At the LAK level, tetragonal BaO2 [I4/mmm] shows a conduction-band effective mass of 0.58 m0.
According to SCAN, InScN2 [P-6m2, #187] has a conduction-band effective mass of 0.13 m0.
According to DFT-PBE, anatase-type SnO2 [I41/amd] (at 9 GPa) has a conduction-band effective mass of 0.25 m0. In the lab, SnO2 (P42/mnm) at ambient pressure shows an electron mass of 0.3 m_e (density-of-states).
At the DFT-PBEsol level, VLiF3 [R-3, #148] (+1% biaxial strain in the (0001) plane, other dimensions held) (remark: doubtful) shows a conduction-band effective mass of 4.86 m0.
According to DFT-PBE, Al2AsSb [P-4m2, #115] has a conduction-band effective mass of 0.10 m0.
At the DFT-PBE level, LiNaS2 [P6_3/mmc, #194] (+0.8% uniaxial strain along [1-100]) shows a conduction-band effective mass of 0.39 m0.
According to DFT (r2SCAN), B3NAs2 [Imm2] has a conduction-band effective mass of 0.36 m0.
At the DFT (LDA) level, ZnSnSe2 [P-6m2, #187] (remark: doubtful) shows a conduction-band effective mass of 0.37 m0.
At the DFT-PBE level, GaAlO3 [Pmn21] (-0.5% biaxial strain in the (001) plane) shows a conduction-band effective mass of 0.38 m0.
At the SCAN level, PbF2 [Fm-3m, #225] (+2.4% biaxial strain in the (001) plane) shows a conduction-band effective mass of 0.76 m0.
At the DFT-PBEsol level, NbAlBa2O6 [P4/mmm, #123] (remark: doubtful) shows a conduction-band effective mass of 0.41 m0.
At the DFT-PBEsol level, ZnMnCdS3 [Imm2, #44] (+1.5% biaxial strain in the (001) plane, other dimensions held) shows a conduction-band effective mass of 0.28 m0.
According to DFT-PBEsol, zinc-blende CdSe has a conduction-band effective mass of 0.05 m0. Experiment gives CdSe (F-43m) an electron mass of 0.119 m_e (film, doped, 10.5 nm, 4.2 K, cyclotron resonance).
According to DFT (r2SCAN), Li4Cl3Br [C2/m, #12] (-1.2% biaxial strain in the (010) plane) has a conduction-band effective mass of 0.46 m0.
At the DFT (r2SCAN) level, an isolated sheet of Pt2SnS2Te3Se (-2.4% uniaxial strain along a shortest lattice vector) shows a conduction-band effective mass of 0.86 m0.
According to DFT-PBE, CdPbTe2 [P3m1, #156] has a conduction-band effective mass of 0.33 m0.
At the DFT (r2SCAN) level, AlScInN3 [P2_1, #4] shows a conduction-band effective mass of 0.45 m0.
According to DFT (LDA), Ge4SSe3 [Pm, #6] (+1% uniaxial strain along [001], other dimensions held) has a conduction-band effective mass of 0.24 m0.
At the DFT (r2SCAN) level, TiSnBa2O6 [P4/mmm, #123] (+1% biaxial strain in the (110) plane) (remark: doubtful) shows a conduction-band effective mass of 0.73 m0.
According to DFT (LDA), ZnCd3Se2Te2 [Cm, #8] has a conduction-band effective mass of 0.05 m0.
At the DFT (LDA) level, LuLiCs2Cl6 [R-3m, #166] (+2.4% uniaxial strain along [11-20]) shows a conduction-band effective mass of 1.18 m0.
According to DFT (r2SCAN), TaN [I4_1md, #109] (+2% biaxial strain in the (001) plane, other dimensions held) has a conduction-band effective mass of 0.52 m0.
According to revTPSS, gamma-P3N5 [Imm2] (+2.4% biaxial strain in the (001) plane) has a conduction-band effective mass of 0.73 m0.
At the DFT-PBE level, ZnS [P6_3mc, #186] (+1.12% shear strain between [1-100] and [0001]) shows a conduction-band effective mass of 0.17 m0. Experiment gives unstrained ZnS (phase not stated) an electron mass of 0.28 m_e (300 K).
According to mBJ, Zr3Si3N8 [C2, #5] has a conduction-band effective mass of 0.83 m0.
According to PBE+D3(BJ), MoWS4 [C2/m] (+1% biaxial strain in the (100) plane, other dimensions held) (remark: doubtful) has a conduction-band effective mass of 0.62 m0.
At the SCAN level, AlSb [F-43m] (+3% biaxial strain in the (001) plane, other dimensions held) (remark: doubtful: the result may have an error that comes from the set-up or the analysis) shows a conduction-band effective mass of 0.32 m0. Measurements on unstrained AlSb (zincblende, F-43m) find an electron mass of 0.39 m_e.
At the DFT-PBE level, InKRb2F6 [Fm-3m, #225] shows a conduction-band effective mass of 0.56 m0.
At the DFT (LDA) level, SnGeSiS6 [Cc, #9] (at 3 GPa) shows a conduction-band effective mass of 0.39 m0.
At the PBE+D3(BJ) level, InLiS2 [I-42d, #122] (on the lattice of LiInSe2) shows a conduction-band effective mass of 0.30 m0.
According to PBE+D3, a sheet of BiSbTe3 (+3% biaxial strain in its plane) has a conduction-band effective mass of 0.09 m0.
At the AM05 level, Al2B2N3P [Pmm2, #25] shows a conduction-band effective mass of 0.36 m0.